Computed values

At the DFT-HSE06 level, rhombohedral GaIn<sub>3</sub>AsSb<sub>3</sub>(11-20) [R3m] (film 11.2 angstroms in thickness) shows an electron affinity (EA) of 3.92 eV. According to DFT-PBEsol, monoclinic Sn<sub>2</sub>Cu<sub>2</sub>P<sub>3</sub>Sb [C2] has a volume of 22.5 Å³/atom. At the DFT-HSE06 level, orthorhombic ordered Mg<sub>0.5</sub>Hg<sub>0.5</sub>Se(100) [Pna2<sub>1</sub>] (film 11.1 angstroms in thickness) shows a mean distance to the closest neighbouring atom of 2.548 angstrom, an extent of the slab's atomic coordinates along the surface normal of 9.216 angstrom and a minimum interatomic distance of 2.472 angstrom. At the optB88-vdW level, a neutral Zn vacancy in ZrPd6Zn [P4/mmm] (32-atom cell) shows a density of states within about 0.4 eV of the Fermi energy of 0.697 states/eV per atom. According to DFT-r2SCAN, a neutral carbon interstitial defect in cubic ordered W<sub>0.375</sub>Mo<sub>0.625</sub> [Im-3m] (cell size N<sub>atoms</sub> = 32) has a density of states within about 0.4 eV of the Fermi energy of 0.567 states/eV per atom. At the DFT-r2SCAN level, substitutional silicon on the indium site in B1 InP (1 out of 16) shows a unit cell dimension a of 5.466 angstrom, a ⟨d<sub>NN</sub>⟩ (dopant site, 6-fold coordination) of 2.487 angstrom and a ΔV<sub>atom</sub>/V<sub>atom</sub> of -1.421 %. According to DFT-HSE06, triclinic Bi<sub>2</sub>RbBr<sub>7</sub>(110) [P-1] (film 12.7 angstroms in thickness) has a calculated band gap of 3.17 eV. At the DFT-HSE06 level, tetragonal SnAuPd(110) [I4mm] (film 15.0 angstroms in thickness) shows a calculated band gap of 0.00 eV. At the DFT-r2SCAN level, substitutional iodine on the selenium site (next to 1 Cd and 3 Mg) in trigonal ZnCdMgSe<sub>3</sub> [P3m1] (1 out of 12) shows a unit cell dimension a of 4.244 angstrom, a lattice parameter c of 10.43 angstrom, a ⟨d<sub>NN</sub>⟩ (dopant site, 4-fold coordination) of 2.977 angstrom and a ΔV<sub>atom</sub>/V<sub>atom</sub> of 4.652 %. At the DFT-r2SCAN level, substitutional lead on the ruthenium site in tetragonal Al<sub>2</sub>Ru [I4/mmm] (1 out of 16) shows a unit cell dimension a of 3.174 angstrom, a lattice parameter c of 8.389 angstrom, a ⟨d<sub>NN</sub>⟩ (dopant site, 14-fold coordination) of 2.927 angstrom and a ΔV<sub>atom</sub>/V<sub>atom</sub> of 2.697 %. According to DFT-r2SCAN, orthorhombic Sc<sub>4</sub>CSe<sub>2</sub>S [Cmmm] has an incompressibility of 101 GPa. According to BEEF-vdW, B substituting for O (6-fold site) in BaNb4O6 [P4/mmm] (1 in 24) has a density of states within about 0.4 eV of the Fermi energy of 0.270 states/eV per atom. At the DFT-PBEsol level, the (100) surface of ZrTiAs2Te2 [Imm2] (7.2 Å film) shows an electron work function of 4.57 eV. At the mBEEF level, orthorhombic PdNi<sub>2</sub>V<sub>4</sub> [Cmmm] (remark: doubtful: it includes the strain energy of another functional's geometry) shows a mixing enthalpy with respect to P6/mmm V<sub>4</sub>Ni<sub>3</sub> and P6/mmm V<sub>4</sub>Pd<sub>3</sub> of 1.178 meV per atom. At the SevenNet-0 (machine-learned potential) level, a neutral Ga vacancy (5-fold site) in Y4FeGa12 [Im-3m] (34-atom cell, from the pure elements) shows a formation enthalpy of 1.11 eV. At the MS-B86bl level, Re substituting for Cu in B2 PdCu [Pm-3m] (1 in 16) (remark: doubtful: it includes the strain energy of another functional's geometry) shows an energy of substitution of 0.92 eV. According to HISS, triclinic CrAgRb<sub>2</sub>Cl<sub>6</sub> [P1] has a total spin magnetic moment of the cell of 9 μB and a highest spin moment of any atom of 2.915 μB. At the DFT-HSE06 level, trigonal MoW<sub>2</sub>TaP<sub>4</sub> [P3m1] shows a density of states within about 0.4 eV of the Fermi energy of 0.334 states/eV per atom. According to HISS, substitutional silver on the copper site (4-fold site) in orthorhombic Cu<sub>3</sub>MgCa<sub>2</sub>As<sub>4</sub> [C222] (1 out of 9) has a density of states within about 0.4 eV of the Fermi energy of 0.078 states/eV per atom. According to RS-DDH, a neutral missing sulfur atom (site 1 of 3) in trigonal ordered SnS<sub>1.2</sub>Se<sub>0.8</sub> [P-3m1] (cell size N<sub>atoms</sub> = 45) has a calculated max. energy gap near E<sub>F</sub> of 1.482 eV and a calculated occupied-unoccupied gap of 1.482 eV. Measurements on undoped SnS1.2Se0.8 (alloy, P-3m1) find an optical gap of 1.71 eV (300 K, piezoreflectance). According to GAM, tetragonal PdRh<sub>3</sub> [P4/mmm] (remark: doubtful: it includes the strain energy of another functional's geometry) has an enthalpy of formation of 0.07 eV per atom. At the rev-vdW-DF2 level, substitutional scandium on the hafnium site (next to 3 Se and 3 Te) in trigonal TiHf<sub>3</sub>Se<sub>4</sub>Te<sub>4</sub> [P3m1] (1 out of 9) shows a density of states within about 0.4 eV of the Fermi energy of 0.314 states/eV per atom. At the DFT-r2SCAN level, a neutral C vacancy (next to 1 Mo, 2 Nb and 3 Ta) in Ta4NbMo2C7 [Cm] (42-atom cell, from the pure elements) shows a formation enthalpy of 0.35 eV. At the DFT (LDA) level, neutral antisite aluminum on the indium sublattice (site 2 of 2) in monoclinic Al<sub>3</sub>In<sub>2</sub>BAs<sub>6</sub> [Cm] (36-atom simulation cell, with respect to the elemental phases) (remark: doubtful: it includes the strain energy of another functional's geometry) shows a formation enthalpy of -0.53 eV.